First-principles data

PBE+D3(BJ) gives Mo$_{2}$S$_{3}$Te in Imm2 (+2.25% biaxial strain in the (010) plane, other dimensions held) (remark: doubtful: the gap is so narrow that the bands may be inverted) a m$_{h}$* (harmonic average over directions) of 0.998 m_e.
r²SCAN predicts that FeF$_{2}$ in P4$_{2}$/mnm has a maximum site-projected spin moment of 3.585 Bohr magnetons. As measured, it has an ordered moment of 3.93 μB (rutile, single crystal, for Fe, high-energy nonresonant magnetic x-ray diffraction).